Simulation summary

When orthorhombic Sc2InIO8 [Cmmm, #65] is calculated with HSE06, the calculated least direct gap is 3.44 eV, the calculated band gap with spin-orbit coupling is 3.45 eV and the calculated least direct gap with spin-orbit coupling is 3.45 eV.
When orthorhombic CsNbWO6 [Imma, #74] is calculated with HSE06, the calculated least direct gap is 4.34 eV, the calculated band gap with spin-orbit coupling is 3.96 eV and the calculated least direct gap with spin-orbit coupling is 4.25 eV. Measurements on CsNbWO6 (alloy, Fd-3m) find a band gap of 3.5 eV (diffuse reflectance).
When orthorhombic BaAg2SiTe2Se2 [Fmm2, #42] is calculated with r²SCAN+rVV10, the calculated least direct gap is 0.82 eV and the calculated band gap with spin-orbit coupling is 0.74 eV.
We ran HSE06 on monoclinic Ga2TiF8 [C2/m, #12] and found that its calculated least direct gap is 3.18 eV and its calculated band gap with spin-orbit coupling is 3.18 eV.
When orthorhombic LaGaOS2 [Pbcm, #57] is calculated with HSE06, the calculated least direct gap is 3.08 eV and the calculated band gap with spin-orbit coupling is 3.04 eV. In experiments on LaGaOS2 (Pbcm), the band gap is 3.0 eV (diffuse reflectance).
When triclinic Li3Sc2VO6 [P-1, #2] is calculated with HSE06, the calculated least direct gap is 3.00 eV.
When tetragonal VF3 [I4_1/a, #88] is calculated with HSE06, the calculated least direct gap is 3.00 eV.
When orthorhombic BiF3 [Pnma, #62] is calculated with GW (G₀W₀@r²SCAN), the calculated least direct gap is 7.51 eV, the quasiparticle weight at valence top is 0.80, the quasiparticle weight at conduction bottom is 0.84, the calculated band gap with spin-orbit coupling is 6.30 eV and the calculated least direct gap with spin-orbit coupling is 6.40 eV.